With r2SCAN+rVV10, we obtain for the point defect Se_Te (site 3 of 4) in trigonal GeBi4Te7 (space group P-3m1) (14.3% Se-doped) a lattice parameter a of 4.327 Å, a unit cell dimension c of 24.09 Å, an average bond length at the dopant site (3 nearest neighbors) of 2.893 Å and a change in average atomic volume of -2.725 %.

As measured, CsS3 (P-1) has a = 4.658, b = 9.174, c = 11.537 Å (single crystal, 293 K, single-crystal X-ray diffraction, on the paper's own axes) and a density of 3.076 g/cm³ (triclinic). With HSE06, we obtain for triclinic CsS3 (space group P-1) a lattice parameter a of 4.876 Å, a lattice parameter b of 9.498 Å, a unit cell dimension c of 11.60 Å, a D_calc of 2.860 g/cm³, an average nearest-neighbor distance ⟨dNN⟩ of 2.421 Å and a closest atom–atom distance of 2.026 Å.

With r2SCAN+rVV10, we obtain for the point defect Br_S (next to 3 Mo) in trigonal MoWSTe3 (space group P3m1) (substituted fraction x = 1/6) a lattice parameter a of 3.455 Å, a unit cell dimension c of 27.65 Å, an average bond length at the dopant site (3 nearest neighbors) of 2.689 Å and a change in average atomic volume of 0.958 %.

With r²SCAN, we obtain for hexagonal AuBaGe (space group P-6m2) a lattice parameter a of 4.454 Å, a unit cell dimension c of 4.935 Å, a D_calc of 7.970 g/cm³, an average nearest-neighbor distance ⟨dNN⟩ of 2.902 Å and a closest atom–atom distance of 2.572 Å.

With HSE06, we obtain for the point defect Cd_Hg in trigonal mercury polonide (space group P3121) (3.7% Cd-doped) a lattice parameter a of 4.788 Å, a unit cell dimension c of 10.48 Å, an average bond length at the dopant site (4 nearest neighbors) of 2.983 Å and a change in average atomic volume of -0.157 %.

Calculations on the point defect P_Se (6-fold site) in rhombohedral As8Se3 (space group R-3m) (substituted fraction x = 1/12) with r2SCAN+D3(BJ) yield a lattice parameter a of 3.734 Å, a unit cell dimension c of 61.21 Å, an average bond length at the dopant site (6 nearest neighbors) of 2.758 Å and a change in average atomic volume of -0.188 %.

Calculations on tetragonal PtCo2Ti (space group P4/mmm) with r²SCAN (remark: doubtful: a missing or small moment may come from starting with too little spin, or none) yield a lattice parameter a of 3.704 Å and a unit cell dimension c of 3.626 Å.

Calculations on a (100)-oriented slab of Al3IrLa (around 9 Å in thickness) with PBEsol yield a lattice parameter a of 4.262 Å, a lattice parameter b of 10.88 Å, an average nearest-neighbor distance ⟨dNN⟩ of 2.575 Å and an out-of-plane distance between the outermost atoms of 6.875 Å.

Calculations on the point defect Ir_Rh (site 1 of 5) in tetragonal Ni3CoRh12 (space group P4/mmm) (8.33% Ir-doped) with r²SCAN yield a lattice parameter a of 3.747 Å, a unit cell dimension c of 15.01 Å, an average bond length at the dopant site (12 nearest neighbors) of 2.650 Å and a change in average atomic volume of 0.118 %.

Calculations on the point defect Ge_Ga in a sheet of AlGaSe3 (substituted fraction x = 1/6) with PBEsol yield a lattice parameter a of 3.663 Å, a lattice parameter b of 12.87 Å, an out-of-plane distance between the outermost atoms of 8.690 Å, an average bond length at the dopant site (4 nearest neighbors) of 2.536 Å and a relative variation of the area per atom of 0.231 %.

Calculations on Hf substituting for Ta (next to 8 Ta) in Ta7Mo (space group Cmmm) (14.3% Hf) with r²SCAN yield a lattice parameter a of 6.755 Å, a lattice parameter b of 13.04 Å, a unit cell dimension c of 3.301 Å, an average bond length at the dopant site (8 nearest neighbors) of 2.944 Å and a change in average atomic volume of 2.754 %.

With r2SCAN+D3(BJ), we obtain for triclinic MgNa2H4S2O8 (space group P-1) a lattice parameter a of 5.147 Å and a lattice parameter b of 5.758 Å.

With r²SCAN, we obtain for the point defect S_N (site 1 of 2) in monoclinic AlGa5N2As4 (space group Cm) (substituted fraction x = 1/6) a lattice parameter a of 16.14 Å, a lattice parameter b of 3.819 Å, a unit cell dimension c of 7.613 Å, an average bond length at the dopant site (4 nearest neighbors) of 2.473 Å and a change in average atomic volume of 3.658 %.

Calculations on CuZn2Al (space group I4/mmm) with r²SCAN yield a lattice parameter a of 3.762 Å and a unit cell dimension c of 7.730 Å.

With r²SCAN, we obtain for the point defect Pb_S in trigonal sulfur (space group P3221) (substituted fraction x = 1/54) a lattice parameter a of 4.715 Å, a unit cell dimension c of 4.362 Å and an average bond length at the dopant site (2 nearest neighbors) of 2.656 Å.

Calculations on triclinic AlIn6P6As (space group P1) with r²SCAN yield a lattice parameter a of 4.150 Å, a lattice parameter b of 7.184 Å and a unit cell dimension c of 12.46 Å.